Simulation summary

Formula	Space group	Case	Theory	Remark	Result	lab value
Na2CoGaO4	P-3m1, no. 164	at 10 GPa	GGA-PBE	-	volume change -6.590 %	-
GeSi2N4	Pm, no. 6	+0.8% biaxial strain in the (001) plane	PET-MAD-S 1.6 (machine-learned potential)	-	mean atomic volume 11.1 Å^3/atom	-
Al4NPAs2	Cm, no. 8	+1.5% biaxial strain in the (001) plane	r²SCAN	-	lattice parameter a 13.98 Å; b 3.812 Å; c-axis lattice parameter 6.442 Å; density ρ 3.330 g/cc; mean NN distance 2.174 Å; minimum distance from P to its nearest neighbors 2.314 Å	-
TiVO4	I-4m2, no. 119	-2.4% uniaxial strain along [001]	MACE-MPA-0 (machine-learned potential)	-	mean atomic volume 11.5 Å^3/atom	-
MoCr2Si6	C222, no. 21	-2.4% biaxial strain in the (001) plane	GGA-PBE	-	distance from Si to its farthest first-shell neighbor 2.579 Å; (001) out-of-plane strain 1.374 %	-
SnPbSi2Ge4	I-4, no. 82	-2% biaxial strain in the (001) plane	GFN1-xTB (tight binding)	-	elastic strain energy 6.262 meV per atom; mean in-plane normal stress in the tension-positive convention -1.965 GPa	-
In8Te2Se5S	-	sheet, +3% uniaxial strain in its plane, at right angles to a shortest lattice vector, other dimensions held	PBE+D3(BJ)	-	E_vac − E_VBM 5.75 eV	-
PbZrO3	P4mm	+1% biaxial strain in the (001) plane	r²SCAN+rVV10	-	effective mass of electrons 0.33 mₑ	-
Al3O4	Imma, no. 74	at 6 GPa	r²SCAN	-	mean atomic volume 9.2 Å^3/atom	-
ZrW2TiSi4	Pm, no. 6	+0.75% biaxial strain in the (001) plane	MACE-MPA-0 (machine-learned potential)	doubtful: it relaxed to a cell whose proportions differ from the given one's by over 8%	mean atomic volume 15.0 Å^3/atom	-
cadmium sulfide	P63/mmc, no. 194	-	GGA-PBEsol	-	mean atomic volume 20.1 Å^3/atom	CdS (F-43m): volume 24.81 Å³/atom (diffraction)
hexagonal InGaO3	-	+2% biaxial strain in the (0001) plane	GGA-PBE	-	effective mass of electrons 0.19 mₑ	-
LaNiAl3	I4mm, no. 107	-	revPBE	-	heat of formation -0.55 eV per atom	-
Pt2Ru3	I4/mmm, no. 139	+0.8% biaxial strain in the (001) plane	GGA-PBE	-	computed band gap Eg 0.00 eV	-
B4N3As	Imm2	-	LDA	-	electronic density of states near the Fermi level (within about 0.2 eV) 0.050 states/eV per atom	-
InAuSb2	P-4m2, no. 115	-	r²SCAN	-	elastic-constant Debye temperature TD 113.1 K	-